Within DFT (PBEsol), InSc2YN4 in No. 139 (-1% uniaxial strain parallel to [110]) is found to have a volume of 12 Å³ per atom.

Within HSE06 hybrid DFT, AlLu in No. 221 (+1.6% uniaxial strain parallel to [001]) (remark: without LO-TO splitting) is found to have a highest optical phonon frequency at Γ of 231 1/cm.

AgNi4Zr in No. 216 (ε_biax = +2.4% in the (001) plane) was studied in r2SCAN meta-GGA, where its density equals 9.020 g/cm3, its mean nearest-neighbor separation equals 2.517 Å, its shortest Ni–neighbor distance in the first coordination shell equals 2.388 Å, its largest Ni–ligand distance in the first coordination shell equals 2.465 Å and its relative change in the (001) interplanar spacing equals -2.125 %.

Within DFT (PBEsol), Al4NiCo5Mo2 in No. 139 is found to have a longitudinal acoustic velocity (polycrystalline average) of 6.910 km s⁻¹, an isotropic aggregate V_S of 3.829 km s⁻¹ and an elastic-constant Debye temperature T_D of 559.1 K.

Within BEEF-vdW, Y2BaO4 in No. 227 is found to have a bulk modulus B_0 of 101 GPa.

Within DFT (PBEsol), Co2RuW in No. 123 (remark: without LO-TO splitting) is found to have a highest optical phonon frequency at Γ of 254 1/cm.

Within DFT (PBEsol), PtNi2CrN in No. 123 is found to have a net spin moment of 0.4 μB/atom.

Within HSE06 hybrid DFT, ordered Ge0.3Si0.7 in No. 44 (+1% uniaxial strain parallel to [010]) (remark: without LO-TO splitting) is found to have a highest optical phonon frequency at Γ of 509 1/cm. When Ge0.3Si0.7 (alloy, Fd-3m) is measured, the highest zone-centre phonon is 499 cm⁻¹ (film, Raman).

AuNi4 in No. 12 was studied in HSEsol, where its volume equals 12 Å³ per atom.

Bi2VSbO8 in I-4 was studied in r2SCAN meta-GGA (remark: doubtful: the cell and its end members may not have kept one structure), where its E_mix (ref. BiVO4 and BiSbO4, both I41/a) equals 12.65 meV/atom.

Within vdW-DF2, Li2ZnSiS4 in I-42m is found to have a hole conductivity effective mass (directional harmonic mean) of 1.401 m_0, a Hill-averaged shear modulus G_H of 23.91 GPa, an E_Hill of 61.00 GPa, a single-crystal elastic constant C11 of 69.77 GPa and a single-crystal elastic constant C12 of 41.35 GPa.

InAg3Sr2 in No. 8 (at 2 GPa) was studied in r2SCAN+SOC, where its volume equals 25 Å³ per atom.

Pb3CdSe4 in C2/m was studied in TASK, where its theoretical smallest direct gap equals 1.915 eV.

TaNbCo3Cu in R3m was studied in DFT-LDA, where its volume equals 12 Å³ per atom.

ZrVCN in No. 109 was studied in DFT (PBEsol), where its bulk modulus B_0 equals 266 GPa.

Ga2GeS in No. 166 (keeping the Sc2GeS lattice) was studied in r2SCAN meta-GGA, where its lowest optical phonon frequency at Γ (imaginary shown as negative) equals -85.34 1/cm.

SrSbO2Cl in No. 63 was studied in DFT (PBEsol), where its volume equals 18 Å³ per atom.

Within MACE-MPA-0 (machine-learned potential), ordered Cd0.375Mg0.625S0.75Se0.25 in No. 156 is found to have an E_f of -1.1 eV per atom.

purple plague (Al2Au) (ε_biax = +2.4% in the (001) plane, all other strains zero) was studied in HSE06 hybrid DFT, where its DOS near E_F (about ±0.2 eV) equals 0.271 states/eV per atom, its Fermi velocity averaged over the Fermi surface equals 12.39 10⁵ m/s, its energy relative to the unstrained structure equals 14.52 meV/atom and its average of the two in-plane principal stresses (tension taken as positive) equals 5.128 GPa.

Within HSE06 hybrid DFT, PdNbGe in No. 107 is found to have a DOS near E_F (about ±0.2 eV) of 0.495 states/eV per atom and a Fermi velocity averaged over the Fermi surface of 4.573 10⁵ m/s.

Within HSE06 hybrid DFT, ZrSeTe in No. 12 (remark: doubtful) is found to have a theoretical smallest direct gap of 0.444 eV.

Within HSE06 hybrid DFT, Ga7P6As in R3m is found to have a theoretical bandgap of 2.0 eV.

CaPtZnAl2 in I4mm was studied in SevenNet-l3i5 (machine-learned potential), where its Hill-averaged shear modulus G_H equals 20.32 GPa, its E_Hill equals 56.05 GPa, its single-crystal elastic constant C11 equals 94.16 GPa, its single-crystal elastic constant C12 equals 54.87 GPa, its single-crystal elastic constant C13 equals 75.94 GPa and its single-crystal elastic constant C33 equals 120.6 GPa.

Within MACE-MPA-0 (machine-learned potential), TaLuN2 in No. 194 is found to have an E_f of -1.6 eV per atom.

BiAgMg in No. 186 was studied in SevenNet-0 (machine-learned potential), where its volume equals 26 Å³ per atom.

Within vdW-DF-cx, V2MoS6 in No. 148 is found to have a theoretical bandgap of 0.0 eV.

Within DFT (PBEsol), InLi2BS4 in No. 82 is found to have a single-crystal elastic constant C33 of 69.05 GPa, a single-crystal elastic constant C44 of 35.38 GPa, a ν_H of 0.303, a longitudinal acoustic velocity (polycrystalline average) of 5.237 km s⁻¹, an isotropic aggregate V_S of 2.784 km s⁻¹ and an elastic-constant Debye temperature T_D of 350.4 K.

SrCaNCl in R-3m was studied in GW (G₀W₀@r2SCAN), where its theoretical smallest direct gap equals 3.586 eV.

Au4PdSn3 in Pmm2 was studied in HSE06 hybrid DFT, where its lowest optical phonon frequency at Γ (imaginary shown as negative) equals 19.81 1/cm.

Within DFT (PBEsol), AlN (ε_biax = -1.5% in the (11-20) plane) is found to have a lowest optical phonon frequency at Γ (imaginary shown as negative) of 234.9 1/cm, an average κ_L at 300 K of 338.6 W/m-K, a lattice thermal conductivity κ_⊥ (normal to c) at 300 K of 347.2 W/m-K, a lattice thermal conductivity κ_L along c at 300 K of 321.5 W/m-K and an isotopically pure lattice thermal conductivity κ_pure at 300 K, averaged over x, y and z of 339.0 W/m-K. Experimentally, AlN (P63mc) has a thermal conductivity of 2.5 W/(cm K), or 250 W/(m K) (single crystal, 300 K, grown by sublimation). Experimentally, unstrained AlN (2H, P63mc) has a thermal conductivity of 2.85 W/(cm K). Experimentally, unstrained AlN (wurtzite, P63mc) has a thermal conductivity of 180 W/(m K) (ceramic).

MoMgTeO6 in No. 149 was studied in HSEsol, where its theoretical bandgap equals 1.9 eV.

Within SevenNet-l3i5 (machine-learned potential), InScCs2I4Br2 in No. 2 is found to have a Hill-averaged shear modulus G_H of 3.18 GPa, an E_Hill of 8.64 GPa, a ν_H of 0.356, a longitudinal acoustic velocity (polycrystalline average) of 1.881 km s⁻¹, an isotropic aggregate V_S of 0.889 km s⁻¹ and an elastic-constant Debye temperature T_D of 83.72 K.